DFT results

PdPt3Ge8 (Pm-3m) | PBEsol | calculated bandgap: 0.00 eV
SrYAgSe3 (Cmcm), biaxially strained by +0.5% in the (100) plane | MACE-MPA-0 (machine-learned potential) | volume per atom: 26.2 Å³ per atom
Fe4PtNi (Cmmm), biaxially strained by +1.6% in the (001) plane | WC | electronic density of states near the Fermi level (within about 0.2 eV): 0.984 states/eV per atom | spin polarization ratio near the Fermi energy: -4.88 % | largest local magnetic moment (spin contribution): 2.579 μB
SrSnF6 (R-3m) | r2SCAN | formation enthalpy: -3.31 eV per atom
GeI2 (P63mc), on the lattice of GeAt2 | LDA | harmonic mean of the directional hole effective masses: 1.591 m0
tellurite (TeO2) | HSE06+D3 | maximum distance from O to its first-shell neighbors: 2.124 angstrom
La2AlLuO6 (Pm), +1% uniaxial strain along [001] | PBEsol | volume per atom: 16.3 Å³ per atom
SnSSe (Pm) | B1WC | calculated bandgap: 1.44 eV [observed: SnSSe (alloy, P-3m1): band gap 1.59 eV (nanostructure, diffuse reflectance)]
Mn3Fe2Co2 (R3m), biaxially strained by +0.5% in the (0001) plane | PBEsol | volume per atom: 10.1 Å³ per atom
Mg2Al2Te5 (P-3m1) | PBEsol+D3 (remark: doubtful: it includes the strain energy of another functional's geometry) | formation enthalpy: -0.57 eV per atom
ScNbO4 (P-4m2) | WC | calculated bandgap: 1.77 eV [observed: ScNbO4 (monoclinic wolframite-type, P2/c): band gap 4.8 eV (powder, UV-vis diffuse reflectance)]
MgMnRh2 (Fm-3m) | r2SCAN-L (remark: not the ground state) | electronic density of states near the Fermi level (within about 0.2 eV): 1.010 states/eV per atom | avg. Fermi velocity vF: 2.756 10⁵ m/s | spin polarization ratio near the Fermi energy: 56.29 % | largest local magnetic moment (spin contribution): 3.649 μB
Ti4AgAl5 (P4/mmm), +0.8% uniaxial strain along [001] | PBEsol | electronic density of states near the Fermi level (within about 0.2 eV): 0.747 states/eV per atom | ΔE vs. the undeformed cell: 0.307 meV per atom | longitudinal stress in uniaxial tension (+) or compression (−): 0.677 GPa
Nb4Pd4Si3Ge (Pm), [010] axis strained uniaxially by -3.6% | r2SCAN | electronic density of states near the Fermi level (within about 0.4 eV): 0.518 states/eV per atom | ΔE vs. the undeformed cell: 8.397 meV per atom | longitudinal stress in uniaxial tension (+) or compression (−): -4.669 GPa
ScInS2 (R3m), at 1 GPa | optB86b-vdW | calculated Eg (direct): 1.466 eV
Pb2ZrO2Se2 (I4/mmm), +3% uniaxial strain along [110] | LDA | calculated Eg (direct): 1.585 eV
NiCu2Al4 (Cmmm) | r2SCAN | bulk modulus K: 133 GPa
hexagonal YSi2 | LDA | electronic density of states near the Fermi level (within about 0.2 eV): 0.575 states/eV per atom | avg. Fermi velocity vF: 7.083 10⁵ m/s
Ca2TaTiO6 (R3) | PBEsol+DMFT | largest screened d-shell local moment in the paramagnetic phase: 0.408 μB | largest instantaneous d-electron local moment: 1.318 μB | quasiparticle mass renormalization: 1.649
Cu2HgSiSSe3 (Cm) | r2SCAN | bulk modulus K: 69 GPa
PtZn2Ag2 (Cm) | HSEsol | volume per atom: 15.0 Å³ per atom
ScPt2Hg (P4/mmm) | r2SCAN | bulk modulus K: 164 GPa
Li2O (P4_2/mnm) | r2SCAN+rVV10 (remark: doubtful: it includes the strain energy of another functional's geometry) | formation enthalpy: -1.98 eV per atom [observed: Li2O (Fm-3m): formation enthalpy -596 kJ/mol (298 K)]
GeBiSbTe4 (P2_1/m) | mTASK | calculated bandgap: 0.77 eV [observed: GeBiSbTe4 (trigonal, R-3m): band gap 0.2 eV]
face-centered cubic Au, [110] axis strained uniaxially by +1.2% | HSE06 | electronic density of states near the Fermi level (within about 0.2 eV): 0.230 states/eV per atom | avg. Fermi velocity vF: 16.62 10⁵ m/s
KInSe2 (R-3m), at the lattice parameters of AgInSe2 | r2SCAN | elastic modulus C33: 108.5 GPa | elastic modulus C44: 54.92 GPa | Poisson's ratio (Hill): 0.342 | longitudinal wave velocity of the polycrystalline aggregate: 4.899 km/s | polycrystalline transverse sound velocity: 2.400 km/s | Debye temperature from elastic constants: 284.0 K
Hf2Pd2GaBi (P-4m2) | PET-OMat-S+D3(BJ) (machine-learned potential) | modulus of rigidity (Hill average): 54.20 GPa | polycrystalline Young's modulus (Hill): 142.6 GPa | elastic modulus C11: 205.3 GPa | elastic modulus C12: 82.61 GPa | elastic modulus C13: 97.55 GPa | elastic modulus C33: 191.4 GPa
BaPd3Ni2 (P6/mmm) | PET-OMat-S (machine-learned potential) | bulk modulus K: 99 GPa
W2V2STe7 (P3m1), biaxially strained by -2% in the (0001) plane | TM | electronic density of states near the Fermi level (within about 0.4 eV): 0.417 states/eV per atom | spin polarization ratio near the Fermi energy: -3.23 % | largest local magnetic moment (spin contribution): 0.860 μB
LaCoNiGa5 (C2) | r2SCAN | lattice parameter a: 7.955 angstrom | cell parameter along the b axis: 9.756 angstrom | c-axis length: 4.016 angstrom | crystal density: 7.470 g/cc | nearest-neighbor distance averaged over all atoms: 2.437 angstrom
Mn3Sn (Fm-3m), uniaxial ε_[001] = -4.5%, ε⊥ = 0 | r2SCAN+rVV10 (remark: not the ground state; doubtful) | local orbital moment on the most magnetic species: 0.008 μB | ΔE vs. the undeformed cell: 9.542 meV per atom | longitudinal stress in uniaxial tension (+) or compression (−): -4.372 GPa
C8H2F4O4 (C2/m), at 4.5 GPa | HSE06+D3 | lattice parameter a: 8.117 angstrom | cell parameter along the b axis: 9.400 angstrom | c-axis length: 4.645 angstrom | crystal density: 2.231 g/cc | nearest-neighbor distance averaged over all atoms: 1.238 angstrom